1. ordered PbS0.6Te0.4 (R-3m), +0.8% isotropic strain within the (0001) plane: DFT-PBE (remark: doubtful) hole effective mass mh* harmonically averaged over directions 0.141 m0
2. Mn2FeCo (Pmm2), ε_[001] = -1%, uniaxial: MACE-MPA-0 (machine-learned potential) volume per atom 10.5 A^3/atom
3. β-sodium hydrogen sulfate: DFT-PBE volume per atom 12.5 A^3/atom
4. WMo5N6 (P-3m1), +6.75% [0001]/[11-20] shear strain: DFT-PBE avg. NN distance rNN 2.118 Å, d_min(W–first shell) 2.122 Å, largest W–ligand distance in the first coordination shell 2.242 Å
5. manganese dioxide (MnO2) (Fm-3m): DFT-PBEsol volume per atom 8.8 A^3/atom; vs experiment: MnO2 (P42/mnm): volume = 9.30 Å³/atom (diffraction)
6. In4SeS3 (P3m1): PBE+D3(BJ) lowest ω_opt(Γ) (< 0 if imaginary) 20.08 cm-1
7. wurtzite gallium arsenide, +1.5% [0001] uniaxial strain, lateral dimensions fixed: DFT-PBEsol lowest ω_opt(Γ) (< 0 if imaginary) 55.48 cm-1
8. Heusler LiAg2Sn (Fm-3m): optB88-vdW E_form -0.23 eV/atom
9. ordered CdTe0.5Se0.5 (P-4m2), -3% isotropic strain within the (001) plane: CHGNet 0.3.0 (machine-learned potential) volume per atom 32.6 A^3/atom
10. TiWCu6 (Pmm2): PET-OMAD-S (machine-learned potential) polycrystalline shear modulus in the Voigt-Reuss-Hill approximation 67.06 GPa, VRH Young's modulus 177.6 GPa, Poisson's ratio (Voigt–Reuss–Hill average) 0.324, longitudinal wave velocity of the polycrystalline aggregate 5.018 km/s, polycrystalline shear wave velocity 2.559 km/s, ΘD (elastic) 368.6 K
11. In2TeSe (R3m): DFT (LDA) bulk modulus B0 28 GPa
12. ordered TiTa1.5Nb1.5C2 (P3m1), ε_[0001] = -1%, uniaxial: PET-OMat-S (machine-learned potential) volume per atom 13.8 A^3/atom
13. Hg4SSeTe2 (P4/mmm): SevenNet-l3i5 (machine-learned potential) volume per atom 26.4 A^3/atom
14. cubic perovskite BTO, +3% isotropic strain within the (001) plane: PBEsol+U CBM effective mass 0.65 m0; vs experiment: unstrained BaTiO3 (P4mm): electron mass = 6.5 m_e
15. ordered InSe0.5S0.5 (P-3m1): revPBE+D3(BJ) volume per atom 27.7 A^3/atom
16. ordered Sn0.5Si0.5C (P3m1), ε_[0001] = -3%, uniaxial: DFT-PBEsol volume per atom 12.8 A^3/atom
17. NaTlZn2F6 (Pmm2), under 5 GPa: DFT-PBEsol largest Tl–ligand distance in the first coordination shell 2.933 Å, ΔV/V -5.573 %
18. zinc-blende copper(I) chloride, ε_[001] = -1%, uniaxial: MACE-MPA-0 (machine-learned potential) E(ε) − E(0) 0.102 meV per atom, uniaxial normal stress (compression negative) -0.153 GPa
19. TaHfC2 (P-3m1): DFT-PBE resistivity–mean free path product in the basal plane 12.65 10⁻¹⁶ Ω m², c-axis resistivity scaling figure of merit (ρ0λ) 13.98 10⁻¹⁶ Ω m²
20. LiAg2 (P-3m1): PBE+D3 density of states within about 0.2 eV of the Fermi energy 0.295 states/eV per atom, average vF 11.05 10⁵ m/s
21. Li6TiV2F18 (C2): PBE+U maximum local spin moment 0.980 Bohr magnetons
22. ordered SnSe0.5Te0.5 (R-3m): DFT-PBEsol mass per unit volume 6.484 g/cc, avg. NN distance rNN 3.019 Å, lattice constant a 4.323 Å, lattice parameter c 21.08 Å, mean distance between the tin site and the 6 closest atoms 3.054 Å
23. ordered Ta0.25Nb0.75C (Cmmm): DFT-PBEsol density of states within about 0.2 eV of the Fermi energy 0.346 states/eV per atom
24. ErZn5 (P6/mmm): DFT-PBE degree of spin polarisation around EF -72.18 %, maximum local spin moment 2.433 Bohr magnetons